DFT results

With PBEsol, we obtain for Co₄Fe (I4/m, tetragonal) a minority-spin electron-phonon coupling constant λ of 1.17 and a transport e-ph coupling strength of minority-spin electrons of 1.13.

Calculations on Ca₂Pt₃Si₄Zn (P4̄m2, tetragonal) with r2SCAN yield a total e–ph coupling constant of 0.56, a relative contribution of the three lowest phonon branches to λ of 33 %, a superconducting transition temperature of 1.4 K, an anisotropic superconducting transition temperature of 1.5 K, a T_c^McMillan of 1.8 K and a superconducting transition temperature from the Allen–Dynes formula of 1.8 K.

Calculations on RhTe (P63/mmc) with PBEsol + spin-orbit coupling yield a total e–ph coupling constant of 0.65, a relative contribution of the three lowest phonon branches to λ of 49 %, a superconducting transition temperature of 2.5 K, an anisotropic superconducting transition temperature of 2.9 K, a T_c^McMillan of 2.8 K and a superconducting transition temperature from the Allen–Dynes formula of 2.8 K.

With r2SCAN, we obtain for MoSiZr (Pnma, orthorhombic) a total e–ph coupling constant of 0.36, a relative contribution of the three lowest phonon branches to λ of 12 %, a superconducting transition temperature of 0.17 K, an anisotropic superconducting transition temperature of 0.19 K, a T_c^McMillan of 0.19 K and a superconducting transition temperature from the Allen–Dynes formula of 0.19 K.

With PBEsol + spin-orbit coupling, we obtain for GaIrTa (P6̄2m, hexagonal) a total e–ph coupling constant of 0.46, a relative contribution of the three lowest phonon branches to λ of 22 %, a superconducting transition temperature of 0.73 K, an anisotropic superconducting transition temperature of 1.0 K, a T_c^McMillan of 0.81 K and a superconducting transition temperature from the Allen–Dynes formula of 0.82 K.

With PBEsol + spin-orbit coupling, we obtain for Hf2Zn (I4/mmm) a total e–ph coupling constant of 0.46, a relative contribution of the three lowest phonon branches to λ of 51 %, a superconducting transition temperature of 0.55 K, an anisotropic superconducting transition temperature of 0.57 K, a T_c^McMillan of 0.64 K and a superconducting transition temperature from the Allen–Dynes formula of 0.65 K.

Calculations on C14 TiZn₂ with PBEsol yield a minority-spin electron-phonon coupling constant λ of 0.40 and a transport e-ph coupling strength of minority-spin electrons of 0.41.

With r2SCAN, we obtain for MoRu₃ (P6̄m2, hexagonal) a total e–ph coupling constant of 0.82, a relative contribution of the three lowest phonon branches to λ of 39 %, a superconducting transition temperature of 8.6 K, an anisotropic superconducting transition temperature of 8.9 K, a T_c^McMillan of 8.9 K and a superconducting transition temperature from the Allen–Dynes formula of 9.2 K.

With r2SCAN, we obtain for In₈La₃Mg₃ (Immm, orthorhombic) a total e–ph coupling constant of 0.34, a relative contribution of the three lowest phonon branches to λ of 18 %, a superconducting transition temperature of 0.00 K, an anisotropic superconducting transition temperature of 0.00 K, a phonon-enhanced Sommerfeld coefficient of 15 mJ/(K² mol of formula units) and a N_↑(E_F) + N_↓(E_F) of 0.34 per eV per atom.

Calculations on CGaNb₂ (R3m, rhombohedral) with r2SCAN yield a total e–ph coupling constant of 0.42, a relative contribution of the three lowest phonon branches to λ of 32 %, a superconducting transition temperature of 0.56 K, an anisotropic superconducting transition temperature of 0.65 K, a T_c^McMillan of 0.66 K and a superconducting transition temperature from the Allen–Dynes formula of 0.67 K.

Calculations on As₂CaPd₂ (I4/mmm, tetragonal) with r2SCAN yield a total e–ph coupling constant of 0.57, a relative contribution of the three lowest phonon branches to λ of 50 %, a superconducting transition temperature of 1.2 K, an anisotropic superconducting transition temperature of 1.4 K, a T_c^McMillan of 1.4 K and a superconducting transition temperature from the Allen–Dynes formula of 1.4 K. In the lab, As2CaPd2 (I4/mmm) shows an electron–phonon coupling constant of 0.474 (by McMillan's formula, inverted McMillan formula from Tc and the Debye temperature) and a superconducting temperature of 1.27 K (ThCr2Si2 type, collapsed tetragonal).

With r2SCAN, we obtain for CuMg₂ (Fddd, orthorhombic) a total e–ph coupling constant of 0.19, a relative contribution of the three lowest phonon branches to λ of 17 %, a superconducting transition temperature of 0.00 K, an anisotropic superconducting transition temperature of 0.00 K, a phonon-enhanced Sommerfeld coefficient of 2.3 mJ/(K² mol of formula units) and a N_↑(E_F) + N_↓(E_F) of 0.28 per eV per atom.